- Al<sub>8</sub>Cu<sub>2</sub>PtRu (No. 21), biaxial ε<sub>∥</sub> = -1.5%, (001) plane: r2SCAN meta-GGA cell volume per atom 14.9 Å3/atom
- BaPbPI (Pmm2): rev-vdW-DF2 cell volume per atom 48.8 Å3/atom
- Hg2Zn2S3Se (P3m1): r2SCAN meta-GGA cell volume per atom 23.5 Å3/atom
- Cs<sub>6</sub>OCl<sub>4</sub> (No. 167), uniaxial strain ε = +2% along [0001]: r2SCAN meta-GGA cell volume per atom 39.4 Å3/atom; vs measured: unstrained Cs6OCl4 (R-3c): volume 38.18 Å³/atom (diffraction)
- ordered K<sub>1.5</sub>Na<sub>0.5</sub>TeO<sub>3</sub> (No. 147), biaxial ε<sub>∥</sub> = -3.6%, (0001) plane: MACE-MPA-0 (machine-learned potential) cell volume per atom 18.1 Å3/atom
- InAlP2 (P3m1): DFT-LDA cell volume per atom 22.2 Å3/atom
- ordered Mg<sub>0.25</sub>Zn<sub>0.75</sub>S<sub>0.5</sub>Se<sub>0.5</sub> (No. 156), at 8 GPa: DFT (PBEsol) cell volume per atom 19.6 Å3/atom
- RuTiO<sub>4</sub> (No. 113), biaxial ε<sub>∥</sub> = +0.5%, (100) plane: DFT (PBEsol) cell volume per atom 10.4 Å3/atom
- RbTaO3 (R3m): r2SCAN+D3(BJ)-ATM cell volume per atom 13.2 Å3/atom; vs measured: RbTaO3 (C2/m): volume 16.53 Å³/atom (diffraction)
- anti-CdCl2-type Cs<sub>2</sub>O, biaxial ε<sub>∥</sub> = -2.4%, (0001) plane: DFT (PBEsol) cell volume per atom 33.0 Å3/atom; vs measured: unstrained Cs2O (R-3m): volume 33.10 Å³/atom (diffraction)
- ordered PtS<sub>0.25</sub>Se<sub>0.25</sub>Te<sub>1.5</sub> (No. 6): rev-vdW-DF2 cell volume per atom 24.0 Å3/atom
- h-BN (P63/mmc), at 1.5 GPa: DFT-LDA cell volume per atom 8.4 Å3/atom; vs measured: BN (P63/mmc) at ambient pressure: volume 9.04 Å³/atom (diffraction)
- SnHfSe<sub>4</sub> (No. 123), at 1 GPa: MACE-MPA-0 (machine-learned potential) cell volume per atom 24.2 Å3/atom
- Co2PI (P-6m2), at 10 GPa: SevenNet-0 (machine-learned potential) cell volume per atom 15.4 Å3/atom
- TiSnBa<sub>2</sub>O<sub>6</sub> (No. 225), uniaxial strain ε = +1% along [001]: MACE-MPA-0 (machine-learned potential) cell volume per atom 13.8 Å3/atom
- PtSn<sub>2</sub>TiSe<sub>8</sub> (No. 12): r2SCAN meta-GGA cell volume per atom 25.4 Å3/atom
- 2H-WSe<sub>2</sub> (No. 194), biaxial ε<sub>∥</sub> = -1.5%, (0001) plane: rev-vdW-DF2 cell volume per atom 20.5 Å3/atom; vs measured: unstrained WSe2 (P63/mmc): volume 20.26 Å³/atom (diffraction)
- ordered MgS<sub>0.5</sub>Se<sub>0.5</sub> (No. 123), uniaxial strain ε = -1.5% along [110]: DFT (PBEsol) cell volume per atom 18.6 Å3/atom
- Li<sub>2</sub>SbAsO<sub>6</sub> (No. 148), R-3 chemical order, 100% hetero-pairs: DFT (PBEsol) cell volume per atom 10.6 Å3/atom
- ordered Ge<sub>0.5</sub>Si<sub>0.5</sub>O<sub>2</sub> (No. 173): DFT (PBEsol) cell volume per atom 16.6 Å3/atom
- ordered In<sub>0.25</sub>Ga<sub>0.75</sub>N (No. 8), biaxial ε<sub>∥</sub> = +3%, (100) plane: DFT (PBEsol) cell volume per atom 12.9 Å3/atom
- FeCoNi (Pmm2): DFT (PBE) cell volume per atom 11.2 Å3/atom
- Ni<sub>3</sub>PdGeSi<sub>3</sub> (No. 6): BLYP cell volume per atom 14.3 Å3/atom
- CuPt-ordered InGaAs2 (R3m), +1.2% biaxial strain in the (0001) plane: DFT (PBEsol) cell volume per atom 25.9 Å3/atom
- HfCr2Ni9 (I4/mmm): DFT (PBE) cell volume per atom 11.7 Å3/atom
- NiKPS<sub>4</sub> (No. 136), biaxial ε<sub>∥</sub> = +2%, (001) plane: DFT (PBEsol) cell volume per atom 26.7 Å3/atom
- hcp Pd (P63/mmc): DFT (PBEsol) cell volume per atom 14.6 Å3/atom; vs measured: Pd (Fm-3m): volume 14.75 Å³/atom (diffraction)
- BiSb<sub>3</sub>Se<sub>2</sub>Te<sub>4</sub> (No. 8), biaxial ε<sub>∥</sub> = +0.8%, (001) plane: MACE-MPA-0 (machine-learned potential) cell volume per atom 34.0 Å3/atom
- BiSbTe<sub>3</sub> (No. 160): PET-MAD-S 1.6+D3(BJ) (machine-learned potential) cell volume per atom 33.9 Å3/atom
- Pt<sub>3</sub>Co<sub>2</sub>Si<sub>10</sub> (No. 139): r2SCAN meta-GGA cell volume per atom 14.4 Å3/atom
- Cu2CoPtAl4 (Cmmm): DFT (PBEsol) cell volume per atom 12.9 Å3/atom
- ordered Sn<sub>0.5</sub>Si<sub>0.5</sub>O<sub>2</sub> (No. 3), biaxial ε<sub>∥</sub> = +2.4%, (100) plane: LAK cell volume per atom 14.5 Å3/atom